hexagonal Br₃FrMn (P6₃/mmc), (10-10) facet, 6.6 Å film / DFT (r2SCAN) (remark: not the ground state) / ionization potential (IP): 5.02 eV
TlInSe, (100) film, about 11 Å thick (on the ordered crystal's own axes), with K for the outermost Tl / vdW-DF2 / ionization potential (IP): 2.19 eV
monoclinic BiCuO₂ (C2/m), (010) facet, 3.6 Å film / DFT (PBEsol) / ionization potential (IP): 4.71 eV
Mg2ZnN2 (I4/mmm), (110) surface, 6.6 Å film / DFT (r2SCAN) / ionization potential (IP): 4.52 eV
monoclinic Hf₂Pt₂S₃Se₅ (Cm), 2D form, 1 layer / sX-LDA (remark: doubtful) / ionization potential (IP): 6.11 eV
rhombohedral Br₃CsSr (R-3), (10-11) facet, 13.4 Å film / sX-LDA / ionization potential (IP): 6.75 eV
cubic O₂Sn (Fd-3m), (001) facet, 6.7 Å film / DFT-LDA / ionization potential (IP): 6.48 eV; vs experiment: O2Sn (rutile, P42/mnm): ionisation energy 8.5 eV
MgCdSSe (P4/mmm), (110) surface, 13.6 Å film / hybrid DFT (HSE06) / ionization potential (IP): 5.32 eV
orthorhombic Cl₃FRb₂V (Immm), (100) facet, 6.3 Å film / HISS (remark: not the ground state) / ionization potential (IP): 4.71 eV
orthorhombic S₂Se₂SnTi (Imm2), (110) facet, 15.3 Å film / DFT (r2SCAN) / ionization potential (IP): 6.11 eV
orthorhombic BiInO₃ (Pnma), (001) facet, 8.4 Å film / hybrid DFT (HSE06) / ionization potential (IP): 5.93 eV
BeCdSe2 (Pmn21), (100) surface, 11.7 Å film / mTASK / ionization potential (IP): 6.10 eV
monoclinic AlAsInP (Cm), (010) facet, 4.1 Å film / hybrid DFT (HSE06) / ionization potential (IP): 6.01 eV
monoclinic FInO₃Se (P2₁/m), (100) facet, 8.4 Å film / r²SCAN+rVV10 / ionization potential (IP): 7.94 eV
AsRhTe, (001)-oriented film, about 12 Å thick / hybrid DFT (HSE06) / ionization potential (IP): 5.11 eV
Cs2NaCrF6 (Fm-3m), (110) surface, 12.2 Å film / HSEsol / ionization potential (IP): 6.62 eV
monoclinic AgLa₂OP₂ (C2/m), (110) facet, 4.0 Å film / r²SCAN+D3(BJ) / ionization potential (IP): 2.92 eV
hexagonal LiO₂Ta (P6₃/mmc), (11-20) facet, 7.2 Å film / TASK / ionization potential (IP): 2.56 eV
trigonal BaMoO₆Sb (P312), (11-20) facet, 10.8 Å film / r²SCAN+D3(BJ)-ATM / ionization potential (IP): 6.60 eV
rhombohedral Ga₂In₂STe₃ (R3m), (11-20) facet, 4.1 Å film / AM05 / ionization potential (IP): 5.04 eV
orthorhombic GeI₃In (Cmcm), (110) facet, 16.5 Å film / DFT-LDA / ionization potential (IP): 5.89 eV
orthorhombic Li₅N₄Re (Pmmn), (010) facet, 10.0 Å film / hybrid DFT (HSE06) / ionization potential (IP): 4.71 eV
monoclinic AsSe₂ (C2), 2D form, 1 layer / rVV10 / ionization potential (IP): 5.34 eV
AlCuTe₂, 2D form / DFT (PBEsol) / ionization potential (IP): 4.51 eV
tetragonal NiO₄Ta (I4₁md), (110) facet, 9.3 Å film / DFT (r2SCAN) / ionization potential (IP): 7.69 eV
trigonal BaBeHP (P3m1), (11-20) facet, 17.9 Å film / PBEsol+D3(BJ) / ionization potential (IP): 3.72 eV
orthorhombic CdHgS₂ (Pmc2₁), (010) facet, 21.5 Å film / vdW-DF3-opt2 / ionization potential (IP): 5.95 eV
PtNiSb4 (P2/m), (110) surface, 6.3 Å film / DFT (PBEsol) / ionization potential (IP): 4.56 eV
monoclinic Br₂Cl₄Cs₂Zr (C2/m), (110) facet, 12.7 Å film / TM / ionization potential (IP): 6.08 eV
monoclinic LaNiS₃Sc (P2₁/m), (010) facet, 7.5 Å film / DFT (PBEsol) / ionization potential (IP): 4.00 eV
tetragonal Ag₃AsS₄ (I-42m), (100) facet, 11.3 Å film / DFT-LDA / ionization potential (IP): 5.93 eV
orthorhombic BaCaO₂ (Pnma), (010) facet, 7.3 Å film / r²SCAN+rVV10 / ionization potential (IP): 2.94 eV